Simulation summary

Calculations on the (111) surface of vacancy-ordered double perovskite Rb2PdCl6 (space group Fm-3m) (22.8 Å film) with LDA yield a calculated direct gap E$_{g}$,dir of 1.187 eV. With PBE+D3(BJ), we obtain for a (110) film of KCl (about 8 Å thick, with Rb for the outermost K) a calculated direct gap E$_{g}$,dir of 4.692 eV. With PBE, we obtain for a (11-20) film of CsRbI2 (about 11 Å thick ({110} on the underlying cubic axes), with K for the outermost Rb) a calculated direct gap E$_{g}$,dir of 3.429 eV. With HSE06@PBE, we obtain for the (110) surface of GeSi3 (space group Pmma) (6.9 Å film, hydrogen-capped) a calculated direct gap E$_{g}$,dir of 2.606 eV. Calculations on Si2CGe (space group I-42d) with PBEsol yield a calculated direct gap E$_{g}$,dir of 0.396 eV. With HSE06@PBE, we obtain for the (010) surface of SnGeO4 (space group Cmmm) (13.3 Å film) a calculated direct gap E$_{g}$,dir of 2.308 eV. With PBEsol, we obtain for the (110) surface of zinc-blende SnC (space group F-43m) (5.3 Å film, hydrogen-capped) a calculated direct gap E$_{g}$,dir of 2.484 eV. With LDA, we obtain for Pb2SSe (space group C2/m) (remark: doubtful: the gap is so narrow that the bands may be crossed or inverted) a calculated direct gap E$_{g}$,dir of 0.063 eV. As measured, PbS0.5Se0.5 (alloy, Fm-3m) has a band gap of 0.33 eV (300 K).